Formula	Space group	System	Theory	Remark	Result	measured
BaCuOF	P4/nmm	-	revPBE	doubtful	harmonic average of the effective mass of holes over crystal directions 2.813 m_0	-
Al2GaAs3	I-4m2	-	PBE	-	mean atomic volume 24 Å³/atom	-
LuTiAl2O6	P4/mmm	-	PBEsol	-	crystal density 6.496 g/cm³; nearest-neighbor distance averaged over all atoms 1.954 angstrom; lattice constant a 3.631 angstrom; length of lattice vector c 7.227 angstrom; average distance from the Ti site to its 12 nearest neighbors 2.550 angstrom	-
tetragonal monostrontium ruthenate	I4/mcm	-	PBEsol	-	mean atomic volume 12 Å³/atom	SrRuO3 (Pnma): volume = 12.08 Å³/atom (diffraction)
CsPbBr2I	Pmmm	-	PBE	-	E_f -1.3 eV atom⁻¹	-
Ga3Al	I4/mmm	at 16 GPa	PBE	-	wavenumber of the lowest-lying optical phonon at the Brillouin zone centre (negative if imaginary) 117.8 cm^-1	-
Zr2WTiSi4	Pm	uniaxial strain ε = -2.4% along [100]	LDA	-	near-Fermi-level density of states (DOS, window half-width ≈ 0.2 eV) 0.557 states/eV per atom; strain energy E_s 8.628 meV per atom; uniaxial stress σ (positive in tension) -7.295 GPa	-
PbMnSe2	I41/amd	-	r²SCAN+rVV10	doubtful: it includes the strain energy of another functional's geometry	E_f -0.8 eV atom⁻¹	-
TaSnS2Se2	P3m1	(0001) biaxial strain, ε = -0.8%	optB88-vdW	-	computed band gap 0.0 eV	-
Sn2Ge5Si5	P3m1	+3% uniaxial strain along [11-20], other dimensions held	PBE	-	nearest-neighbor distance averaged over all atoms 2.477 angstrom; smallest first-neighbour distance of silicon 2.362 angstrom; largest Si–ligand distance in the first coordination shell 2.635 angstrom	-
Sc2In2GaN5	R3m	+3% uniaxial strain along [0001], other dimensions held	r2SCAN	-	electron effective mass 0.38 m_0	-
Fe15Co	Pm-3m	-	PET-OMat-S (machine-learned potential)	-	mean atomic volume 11 Å³/atom	-
NaAlSi	P4/nmm	(110)-plane biaxial strain: +1%, cell clamped out of plane	PBE	-	near-Fermi-level density of states (DOS, window half-width ≈ 0.2 eV) 0.136 states/eV per atom; strain energy E_s 0.825 meV per atom; average in-plane stress (tensile positive) 0.842 GPa	-
RuPt	R-3m	-0.5% biaxial strain in the (0001) plane	r2SCAN	-	wavenumber of the lowest-lying optical phonon at the Brillouin zone centre (negative if imaginary) 118.6 cm^-1	-
Pb3Se2Te	P-3m1	(0001)-plane biaxial strain: +1.5%, cell clamped out of plane	PW91	without LO-TO splitting	ω_max(Γ) 132 cm^-1	-
In5Al2GaSe8	C2	-	r2SCAN	-	first-shell ⟨d⟩ at the Se site 2.620 angstrom	-
2H β-gallium monoselenide	-	-	LDA	-	mean atomic volume 24 Å³/atom	volume = 24.24 Å³/atom (diffraction)
AlMoCo6	P4/mmm	-	LDA	-	near-Fermi-level density of states (DOS, window half-width ≈ 0.2 eV) 1.209 states/eV per atom; spin polarisation of the electronic states near the Fermi level -10.30 %; max. atomic spin moment m_s 0.195 μB	-
Mn2IrPd	C2/m	(001) biaxial strain, ε = -1%	MACE-MPA-0 (machine-learned potential)	-	mean atomic volume 14 Å³/atom	-
MgZn4O5	C2/m	+2.25% [001] uniaxial strain, lateral dimensions fixed	PET-OMAD-S (machine-learned potential)	-	strain energy E_s 4.350 meV per atom; uniaxial stress σ (positive in tension) 6.352 GPa	-
TiCoCuNi	P4mm	-	PBEsol	doubtful	near-Fermi-level density of states (DOS, window half-width ≈ 0.2 eV) 0.736 states/eV per atom; mean magnitude of the group velocity on the Fermi surface 1.594 10⁵ m/s; spin polarisation of the electronic states near the Fermi level -19.75 %	-
Sc3PbC	Pm-3m	-	optB88-vdW	-	near-Fermi-level density of states (DOS, window half-width ≈ 0.2 eV) 0.531 states/eV per atom	-
MgHgO2	P3m1	-	PET-OMat-S (machine-learned potential)	-	elastic stiffness coefficient c44 26.69 GPa	-
La4FeRu3Si4	I-42m	-	PBEsol	without LO-TO splitting	ω_max(Γ) 379 cm^-1	-
chromium(III) tantalate	Pmn21	-	PBEsol	-	magnetic moment per atom 0.5 μB per atom	-
TaMoS2Se2	-	two-dimensional crystal	PBEsol	-	near-Fermi-level density of states (DOS, window half-width ≈ 0.2 eV) 0.497 states/eV per atom	-
HfZrSi2	Cmmm	in the unit cell of HfTiSi2	PBEsol	doubtful	mean magnitude of the group velocity on the Fermi surface 5.093 10⁵ m/s	-
NbW3Si8	Cmmm	+2% uniaxial strain along [010], other dimensions held	LDA	-	near-Fermi-level density of states (DOS, window half-width ≈ 0.4 eV) 0.244 states/eV per atom	-
L10 PtNi	P4/mmm	at 4 GPa	MEAM (force field)	without LO-TO splitting	ω_max(Γ) 251 cm^-1	-
In2Ga2SSe3	P3m1	at 2 GPa	PBE+D3(BJ)	-	mean atomic volume 25 Å³/atom	-
1T-niobium(IV) telluride	P-3m1	-	r²SCAN+rVV10	-	mean atomic volume 27 Å³/atom	NbTe2 (C2/m): volume = 26.20 Å³/atom (diffraction)
ZrHfO4	P-4m2	(001)-plane biaxial strain: +2%, cell clamped out of plane	PBEsol	-	nearest-neighbor distance averaged over all atoms 2.084 angstrom; smallest first-neighbour distance of oxygen 2.078 angstrom; largest O–ligand distance in the first coordination shell 2.089 angstrom	-